Calculated properties

[r2SCAN] SrTi2SnO6 [R3m]: total magnetic moment per atom = 0.00 Bohr magnetons per atom
[r²SCAN+U] Ba4Fe4O9 [Cmm2]: total magnetic moment per atom = 0.00 Bohr magnetons per atom
[r2SCAN] CdF2 [P42/mnm]: total magnetic moment per atom = 0.00 Bohr magnetons per atom
[r²SCAN+rVV10] VW3S6Cl2 [P3m1]: total magnetic moment per atom = 0.00 Bohr magnetons per atom
[r2SCAN] MnCoAs [F-43m]: ΔHf = -0.25 eV/atom
[r2SCAN] Re7B3 [P63mc]: total magnetic moment per atom = 0.00 Bohr magnetons per atom
[PBE] spinel CdIn2O4 [Fd-3m]: volume = 14.4 Å3/atom; vs measured: volume 13.75 Å³/atom (diffraction)
[r²SCAN+U] KCoO2 [Pna21]: density = 3.53 g/cc, signed distance to the hull of all other phases (positive above) = 29 meV atom⁻¹; vs measured: KCoO2 (tetragonal, P4/nmm): density 3.65 g/cm³ (powder, directly measured, not X-ray density)